Comparing methods with experiment: volume

C14H24N2NiO15P4 (C2/c): experiment: 9.56 Å³/atom (293 K, diffraction) | calculated: rVV10 9.392 Å³/atom; r2SCAN+rVV10 9.161 Å³/atom
Mn4SiO4(TeO3)Br2 (P21/m): experiment: 15.41 Å³/atom (293 K, diffraction) | calculated: r2SCAN+U+rVV10 15.22 Å³/atom
UC5O6N2H2 (C2/c): experiment: 12.28 Å³/atom (298 K, diffraction) | calculated: r2SCAN+rVV10 11.92 Å³/atom
C5H6AgN3O3 (P1): experiment: 10.51 Å³/atom (173 K, diffraction) | calculated: r2SCAN+rVV10 9.89 Å³/atom